Calculated properties

At the DFT-PBEsol level, Fe4Co5 (I4/mmm) shows a volume of 10.9 Å³ per atom. According to DFT-r2SCAN, Cs2AgAuTe2 (P-6m2, #187) has a volume of 37.4 Å³ per atom. According to DFT-r2SCAN, Y6NiGe2 (P-62m, #189) has a volume of 25.1 Å³ per atom. According to DFT-r2SCAN, Pd6MnNiS8 (P2/m, #10) has a volume of 17.2 Å³ per atom. According to DFT-r2SCAN, NbSeI (F-43m) has a volume of 26.9 Å³ per atom. In the lab, NbSeI (F-43m) shows a volume of 25.95 Å³/atom (diffraction). According to DFT-PBEsol, Ta3NbW5 (Imm2, #44) has a volume of 16.4 Å³ per atom. At the PET-MAD-S 1.6 (machine-learned potential) level, Cu8Li3Zn3 (C2/m, #12) shows a volume of 12.0 Å³ per atom. According to DFT-HSE06, ZnWO4 (P21/c, #14) has a volume of 11.2 Å³ per atom. In the lab, ZnWO4 (P2/c) shows a volume of 11.07 Å³/atom (293 K, diffraction).